First-principles data

Within GGA-PBEsol, Mo4Ru5Al (space group P4/mmm) is found to have a DOS within ~0.2 eV of E_F of 0.960 states/eV per atom.
Within r2SCAN+D3(BJ), Sb5Ga3As8 (space group Pmm2) is found to have a DOS within ~0.4 eV of E_F of 0.367 states/eV per atom.
Within HSEsol, ZrTaSTe3 (space group P3m1) is found to have a calculated VBM–CBM gap of 0.00 eV.
C22H14N2 (space group P21/c) was studied in MACE-MPA-0+D3(BJ) (machine-learned potential), where its volume equals 9.4 A^3/atom. As measured, it has a volume of 9.59 Å³/atom (293 K, diffraction).
Within TM, Pd2CuIn (space group P4/mmm) (-1% biaxial strain in the (110) plane) is found to have a DOS within ~0.2 eV of E_F of 0.212 states/eV per atom and a ⟨v_F⟩ of 6.336 10⁵ m/s.
Within GGA-PBEsol, Pr2Zr2O5S2 (space group I4/mmm) (+3% biaxial strain in the (001) plane) is found to have a cell length a of 4.082 Å, a c lattice constant of 23.25 Å, a mass per unit volume of 5.217 g/cm^3, an average distance from each atom to its closest neighbor of 2.276 Å, a shortest O–X distance (X in the first shell) of 1.951 Å and a distance from oxygen to the furthest atom in its first coordination sphere of 2.103 Å.
Sr2ZrHfO6 (space group C2/m) was studied in SOGGA11 (remark: doubtful), where its direction-averaged hole mass m_h (harmonic mean) equals 2.243 m_0.
Within r²SCAN, WAu3Ni (space group C2/c) is found to have a ΔH_f of 0.35 eV atom⁻¹.